CoNi4Cu5 (P-6m2), +3% biaxial strain in the (0001) plane, other dimensions held by DFT-PBEsol => ⟨dNN⟩ 2.521 angstrom, shortest Cu–X distance (X in the first shell) 2.519 angstrom, longest Cu bond length in the first coordination shell 2.543 angstrom
BaPb2S3 (P-3m1) by RPBE => conduction-band effective mass 0.24 m_0
ordered PdTe0.5Se0.5S (P2_1, no. 4) by DFT-r2SCAN (remark: doubtful: it includes the strain energy of another functional's geometry) => formation energy per atom -0.31 eV per atom
ordered Si0.5Ge0.5 (R-3m, no. 166), -0.5% equibiaxial strain in (0001) by GFN1-xTB (tight binding) (remark: without LO-TO splitting) => highest-frequency Γ mode without LO–TO splitting 389 cm-1 [measured: Si0.5Ge0.5 (diamond-type random alloy, Fd-3m): highest zone-centre phonon 490 cm⁻¹ (film, 300 K, Raman scattering)]
Ga6N5P (P3m1, no. 156), +3% equibiaxial strain in (0001) by PET-MAD-S 1.6 (machine-learned potential) => V/N 13.1 Å³ per atom
InGaNAs (P3m1, no. 156), uniaxially strained by +1.2% along [1-100] by AM05 => V/N 19.3 Å³ per atom
MoSeTe, sheet, -1.2% biaxial strain in its plane by HSE06@PBE => calculated bandgap 1.82 eV
Mo3ScN (Pm-3m), at 1.5 GPa by SCAN => calculated bandgap 0.00 eV
Mo3VS2Te6 (Pmm2, no. 25), +3% equibiaxial strain in (010) by DFT-r2SCAN => mean density of states in a window of roughly ±0.4 eV centred on EF 0.354 states/eV per atom
ordered KNaSi0.25Ge0.75As2 (C2, no. 5), biaxially strained by -3.6% in the (001) plane, cell otherwise fixed by DFT-PBE => calculated direct gap Eg,dir 0.715 eV
AuCu5Sn6 (C2/m, no. 12), -1.5% equibiaxial strain in (010) by DFT-PBE => calculated bandgap 0.00 eV
BiTeCl (P6_3mc, no. 186), +3% equibiaxial strain in (0001) by PBE+D3(BJ) => V/N 33.0 Å³ per atom
WVO4 (P2_1/c, no. 14), AFM, alternating (001) planes by DFT-PBE => ρ 7.607 g cm⁻³, ⟨dNN⟩ 1.973 angstrom
sederholmite (NiSe) by MACE-MPA-0 (machine-learned potential) => V/N 15.6 Å³ per atom [measured: volume 15.55 Å³/atom (diffraction)]
Hf3S4Se2 (P-3m1) by PBE+D3(BJ) (remark: without LO-TO splitting) => highest-frequency Γ mode without LO–TO splitting 325 cm-1
ordered Hf0.75Zr0.25N (R-3m, no. 166), biaxially strained by +3% in the (10-10) plane, cell otherwise fixed by DFT-PBE => mean density of states in a window of roughly ±0.2 eV centred on EF 0.316 states/eV per atom, E_strain 37.54 meV/atom, mean in-plane stress σ∥ (positive = tensile) 16.01 GPa